First-principles data

Crystal, Space group, Case, Theory, net magnetic moment μ [μ_B/atom], experimental value
β-erbium dihydride, "Fm-3m, #225", under biaxial strain of -1% in the (110) plane, PBEsol, 0.8, -
C2Cr2Sr, "I4/mmm, #139", under biaxial strain of -0.5% in the (001) plane, r2SCAN, 0.8, -
CoCuInNi, "Pmmm, #47", -, r2SCAN, 0.4, -
CoInNi2Pd, "P3m1, #156", -, LDA, 0.5, -
Heusler FeCo2Ge, Fm-3m, +1.6% uniaxial strain along [111], MS0, 1.5, "unstrained FeCo2Ge (Fm-3m): saturation moment per atom 1.525 μB (polycrystal, magnetometry)"
AlCoHfIr, "F-43m, #216", -, r2SCAN, 0.2, -
Cl2FTb, "C2/c, #15", -, HSE06, 1.5, -
CrRbS2, "R3m, #160", -, HISS, 0.8, -
iron carbodiimide, "P-6m2, #187", -, AM05, 0.0, -
CuF6Ge, "P-1, #2", -, sX-LDA, 0.1, -
BeMn4Se2Te3, "Cm, #8", constrained to the BeCd4Se2Te3 lattice, r²SCAN+rVV10, 2.0, -
Gd3ZrO, P-4m2, -, r2SCAN, 0.0, -